Calculated properties

2H-ScCuO$_{2}$, +0.75% uniaxial deformation along [0001] | HLE17 (remark: doubtful) | directional harmonic mean hole mass ⟨1/m$_{h}$*⟩⁻¹: 6.663 m₀
monoclinic C$_{4}$H$_{8}$N$_{2}$O$_{4}$ (C2/m) | DD-RSH-CAM | computed smallest direct gap: 7.262 eV
tetragonal aluminium sulphide (I4$_{1}$md), using the Al$_{2}$Se$_{3}$ cell parameters | MACE-MPA-0 (machine-learned potential) | Voigt–Reuss–Hill shear modulus: 16.72 GPa | Young's modulus (Voigt–Reuss–Hill average): 38.23 GPa | elastic stiffness coefficient c$_{11}$: 55.90 GPa | elastic stiffness coefficient c$_{12}$: -0.72 GPa | elastic stiffness coefficient c$_{13}$: 2.95 GPa | elastic stiffness coefficient c$_{33}$: 39.81 GPa
rhombohedral ordered W$_{0.5}$Mo$_{0.5}$O$_{3}$ (R3m), under biaxial strain of -0.5% in the (0001) plane | DFT (r2SCAN) (remark: doubtful) | directional harmonic mean hole mass ⟨1/m$_{h}$*⟩⁻¹: 1.668 m₀
tetragonal Mn$_{2}$GeSe$_{4}$ (I$\bar{4}$2m) | DD-r2SCANH | magnetization M: 0.00 μB/atom
monoclinic nitrogen (C2/c), under 2 GPa | HSE06+D3 | cell parameter a: 5.821 Å | b lattice parameter: 3.724 Å | lattice parameter c: 6.522 Å | crystallographic density D$_{x}$: 1.398 g/cm3 | average nearest-neighbour interatomic distance: 1.101 Å | shortest N–neighbor distance in the first coordination shell: 1.101 Å [observed: N2 (solid, Pa-3) at ambient pressure: density 1.026 g/cm³ (solid at low temperature)]
C4H10Se (P1), +1.5% biaxial strain in the (010) plane, other dimensions held | r2SCAN+D3(BJ) (remark: doubtful) | directional harmonic mean hole mass ⟨1/m$_{h}$*⟩⁻¹: 4.362 m₀
orthorhombic Mg$_{2}$FeO$_{4}$ (Cmmm), 120° spiral magnetic order | DFT (LDA) | magnetization M: 0.00 μB/atom
monoclinic PbHfSiO$_{5}$ (C2/c), under biaxial strain of +1.5% in the (100) plane | hybrid DFT (HSE06) | computed smallest direct gap: 4.919 eV | directional harmonic mean hole mass ⟨1/m$_{h}$*⟩⁻¹: 1.300 m₀
cubic IrIn$_{4}$ (Im$\bar{3}$m), using the FeIn$_{4}$ cell parameters | PET-OMat-S (machine-learned potential) | Voigt–Reuss–Hill shear modulus: 41.01 GPa | Young's modulus (Voigt–Reuss–Hill average): 108.3 GPa | elastic stiffness coefficient c$_{11}$: 148.6 GPa | elastic stiffness coefficient c$_{12}$: 75.97 GPa | elastic stiffness coefficient c$_{44}$: 44.49 GPa | Poisson's ratio (Voigt–Reuss–Hill average): 0.320
tetragonal Cd$_{6}$LaSc (P4/mmm), under biaxial strain of +1.6% in the (001) plane | rMS-RPBEl | density of states within about 0.2 eV of the Fermi energy: 0.396 states/eV per atom
Na2TlCl5 (I4mm) | DFT (LDA) | directional harmonic mean hole mass ⟨1/m$_{h}$*⟩⁻¹: 1.881 m₀
platinum | DFT-PBEsol | elastic stiffness coefficient c$_{44}$: 78.39 GPa | Poisson's ratio (Voigt–Reuss–Hill average): 0.394 | longitudinal acoustic velocity (polycrystalline average): 4.190 km s⁻¹ | polycrystalline transverse sound velocity: 1.752 km s⁻¹ | elastic-constant Debye temperature T$_{D}$: 239.1 K [observed: C44 76.5 GPa (single crystal, 300 K), Poisson's ratio 0.39, longitudinal speed of sound 3.96 km/s (298 K), transverse speed of sound 1.67 km/s (298 K), Debye temperature 230 K (fcc)]
tetragonal WFe$_{2}$Ni (P4/mmm), under biaxial strain of -0.8% in the (001) plane | DFT-PBEsol | volume: 11.4 Å^3/atom
Al4TeSeS2 (P1) | r2SCAN+D3(BJ) | volume: 25.2 Å^3/atom
N-niobia | hybrid DFT (HSE06) | volume: 14.0 Å^3/atom [observed: Nb2O5 (C2/c): volume 11.91 Å³/atom (diffraction)]